Calculations on TiTaSi4 [Amm2] with LDA yield a density of states within about 0.2 eV of the Fermi energy of 0.416 states/eV per atom.
Calculations on Ga3AlN3P [P3m1] with LDA yield a density of states within about 0.2 eV of the Fermi energy of 0.054 states/eV per atom.
With LDA, we obtain for PdPtNi2O4 [C2/m] (-1.2% biaxial strain in the (100) plane) a density of states within about 0.2 eV of the Fermi energy of 0.666 states/eV per atom, an energy difference ΔE with respect to the unstrained lattice of 3.630 meV per atom and an average of the two in-plane principal stresses (tension taken as positive) of -4.552 GPa.
With PBE, we obtain for Fe3Pt2Ni3 [Pmmm] ((010) plane strained biaxially by +1%) a density of states within about 0.2 eV of the Fermi energy of 0.684 states/eV per atom, a DOS spin polarization near E_F of -44.56 % and a largest single-site spin moment (m_max) of 2.918 μ_B.
Calculations on Zr2TiPtSi4 [Pm] ((001) plane strained biaxially by +1%) with SCAN yield a density of states within about 0.2 eV of the Fermi energy of 0.451 states/eV per atom.
With LDA, we obtain for Hf2CSi [R-3m] (under 2 GPa pressure) a density of states within about 0.2 eV of the Fermi energy of 0.351 states/eV per atom.
With LDA, we obtain for CuGaSeTe [P3m1] a density of states within about 0.2 eV of the Fermi energy of 0.539 states/eV per atom.
Calculations on Li2Mn2PAs [P4mm] with PBEsol yield a density of states within about 0.2 eV of the Fermi energy of 0.402 states/eV per atom and a largest single-site spin moment (m_max) of 2.962 μ_B.
Calculations on CoMg2 [P-3m1] with PBE yield a density of states within about 0.2 eV of the Fermi energy of 0.570 states/eV per atom, a mean carrier speed at the Fermi energy of 4.122 10⁵ m/s, a DOS spin polarization near E_F of -33.08 % and a largest single-site spin moment (m_max) of 1.344 μ_B.
Calculations on AuTlAsCl [P3m1] (at 2 GPa) with rev-vdW-DF2 yield a density of states within about 0.2 eV of the Fermi energy of 0.633 states/eV per atom.
With LDA, we obtain for h-TiAl2 (under uniaxial strain of +2% in the [010] direction) a density of states within about 0.2 eV of the Fermi energy of 0.441 states/eV per atom, an energy difference ΔE with respect to the unstrained lattice of 3.476 meV per atom and an axial stress under uniaxial loading (tensile positive) of 3.879 GPa.
Calculations on SnVS2Te2 [P-6m2] with LDA yield a density of states within about 0.2 eV of the Fermi energy of 0.434 states/eV per atom, a DOS spin polarization near E_F of -18.62 % and a largest single-site spin moment (m_max) of 0.720 μ_B.
With PBE, we obtain for In5NAs4 [R3m] (under +2.25% shear between [0001] and [1-100]) a density of states within about 0.2 eV of the Fermi energy of 0.100 states/eV per atom, an energy difference ΔE with respect to the unstrained lattice of 0.900 meV per atom and a τ of 0.477 GPa.
Calculations on a nanosheet of TaS2 (tantalum disulphide) (using the HfS2 cell parameters) with PBEsol yield a density of states within about 0.2 eV of the Fermi energy of 0.746 states/eV per atom.
With PBEsol, we obtain for NbTi3Al4 [Pmmm] (using the NbTi3Si4 cell parameters) a density of states within about 0.2 eV of the Fermi energy of 0.747 states/eV per atom.
In the lab, FePt (P4/mmm) shows an ordered moment of 2.8 μB (for Fe). With SCAN, we obtain for FePt (iron platinum) [Pm-3m] (remark: not the ground state) a density of states within about 0.2 eV of the Fermi energy of 1.090 states/eV per atom, a mean carrier speed at the Fermi energy of 3.810 10⁵ m/s, a DOS spin polarization near E_F of -70.57 % and a largest single-site spin moment (m_max) of 3.275 μ_B.